DFT results

Li2TiO3 in Cmc21 was studied in r²SCAN, where its formation energy equals -2.80 eV/atom. Experimentally, Li2TiO3 (C2/c) has a formation enthalpy of -1670 kJ/mol (298 K, Kubaschewski's thermochemical tables).
scheelite-type sodium lanthanum tungstate in I-4 was studied in HSE, where its computed band gap equals 5.71 eV. When NaLaW2O8 (I41/a) is measured, the optical gap is 4.07 eV (powder, UV absorption spectroscopy).
Within r²SCAN, Ba2Mg14Cd3 in R-3m is found to have a formation energy of -0.14 eV/atom.
Within GGA-PBE, Li2FeS2 in P2/m is found to have a magnetic moment of 0.00 μB/atom.